DFT results

[DFT (r2SCAN)] tetra-auricupride (AuCu), uniaxially strained by +0.8% along [110]: unit-cell edge length a = 2.848 Å, length of lattice vector c = 3.584 Å, calculated density = 14.88 g/cc, average nearest-neighbor distance ⟨d_NN⟩ = 2.690 Å, minimum first-shell coordination distance d_min of Cu = 2.690 Å, maximum first-shell Cu–neighbour separation r_max = 2.848 Å; vs measured: unstrained AuCu (tetra-auricupride, P4/mmm): density = 15.03 g/cm³; unstrained AuCu (P4/mmm): a = 2.8, c = 3.67 Å (diffraction)
[rSCAN] ordered ZnSe0.2Te0.8 in I-4: cell volume per atom = 27.1 Å³ per atom
[DD-r2SCANH] YGaI2Cl2 in P-1, +2% biaxial strain parallel to (001), zero out-of-plane strain: calculated smallest direct gap = 3.626 eV
[DFT (r2SCAN)] Al2TiN3 in Cmmm, keeping the Sc2TiN3 lattice: incompressibility = 110 GPa